Crystal	Symmetry	Functional	Average volume per atom [Å³/atom]	observed
Rb$_{2}$Sn$_{2}$O$_{3}$	Imma	r²SCAN	23	Rb2Sn2O3 (R-3m): volume 23.07 Å³/atom (diffraction)
Th$_{3}$CN$_{2}$	P$\bar{3}$m1	r²SCAN	18	-
Li$_{2}$TeO$_{4}$	P2/c	r²SCAN	11	Li2TeO4 (P4122): volume 10.82 Å³/atom (diffraction)
Sr$_{2}$AlH$_{4}$I$_{3}$	Pc	r2SCAN+rVV10	27	-
CeZrNi$_{2}$	Pmmn	r²SCAN	18	-
CsSbO$_{3}$	P$\bar{3}$1c	rev-vdW-DF2	19	-
Ba2CoNbO6	I4/mmm	r²SCAN	13	-
heterogenite-3R (CoO$_{2}$H)	-	r2SCAN+U	8	CoO2H (P63/mmc): volume 7.77 Å³/atom (diffraction)